Computed values

Calculations on Fr2CoO3 (Cmcm) with r²SCAN+U yield a V/N of 23.6 Å^3/atom.
Calculations on CoSn3Se8 (P-3m1) with r²SCAN+rVV10 yield a V/N of 23.3 Å^3/atom.
Calculations on CaZnOS (R3m) with r²SCANh yield a V/N of 17.7 Å^3/atom.
Calculations on LiThMnSi₂ (P4₂/mmc, No. 131) with DFT (r2SCAN) yield a V/N of 17.9 Å^3/atom.
With DFT (PBE), we obtain for Lu2O2S (P-3m1) a V/N of 15.7 Å^3/atom.
With r²SCAN+U, we obtain for CrClF2 (P42/mnm) a V/N of 14.2 Å^3/atom.
Calculations on Tl₂MgThS₄ (C2/c, No. 15) with r²SCAN+rVV10 yield a V/N of 25.6 Å^3/atom.
Calculations on Ba₁₀O (P-4, No. 81) (non-spin-polarized) with DFT (r2SCAN) yield a V/N of 62.8 Å^3/atom.
With DFT (PBE), we obtain for VCrP (P4/nmm, No. 129) a V/N of 12.3 Å^3/atom.
Calculations on HfReC₂ (P6₃/mmc, No. 194) with DFT (PBE) yield a V/N of 11.2 Å^3/atom.
Calculations on Ce2Co3Ni (R-3m) with DFT (PBE) yield a V/N of 14.9 Å^3/atom.
Calculations on BaCo₂F₆ (Pmmn, No. 59) with DFT (r2SCAN) yield a V/N of 14.6 Å^3/atom.
With r²SCAN+rVV10, we obtain for AcFe₂P₂ (I4/mmm, No. 139) a V/N of 17.7 Å^3/atom.
Calculations on Li₂Mn₂OTe₂ (I4/mmm, No. 139) with DFT (r2SCAN) yield a V/N of 18.6 Å^3/atom.
Calculations on Gd2Ir11B4 (C2/m) with DFT (r2SCAN) yield a V/N of 13.9 Å^3/atom.
Calculations on beta-bismuth(III) fluoride with DFT (r2SCAN) yield a V/N of 13.3 Å^3/atom. Experimentally, BiF3 (Fm-3m) has a volume of 12.10 Å³/atom (295 K, diffraction).
Calculations on potassium tetrafluoroargentate (I4/mcm, No. 140) with hybrid DFT (HSE06) yield a V/N of 17.4 Å^3/atom. In experiments on KAgF4 (I4/mcm), the volume is 16.46 Å³/atom (diffraction).
With DFT (r2SCAN), we obtain for Al₂CrSe₄ (C2/m, No. 12) a V/N of 24.1 Å^3/atom.
Calculations on ordered As₂Te₀.₅Se₂.₅ (P-1, No. 2) with r²SCAN+rVV10 yield a V/N of 27.0 Å^3/atom.
Calculations on Ni6Fe2O9 (P-31m) with r²SCAN+U yield a V/N of 9.7 Å^3/atom.
Calculations on Be₂(H₂PO₂)₃(OH) (C2, No. 5) with DFT (PBE) yield a V/N of 17.4 Å^3/atom.
With hybrid DFT (HSE06), we obtain for thallous tetrafluoroborate (F-43m, No. 216) a V/N of 36.0 Å^3/atom. When TlBF4 (Pnma) is measured, the volume is 16.17 Å³/atom (diffraction).
Calculations on barium cobalt arsenate (R-3, No. 148) with r²SCAN+U yield a V/N of 13.1 Å^3/atom. In the lab, it shows a volume of 13.08 Å³/atom (293 K, diffraction).
With DFT (PBE), we obtain for YZn₃ (Pnma, No. 62) a V/N of 18.5 Å^3/atom. In the lab, YZn3 (Pnma) shows a volume of 18.62 Å³/atom (diffraction).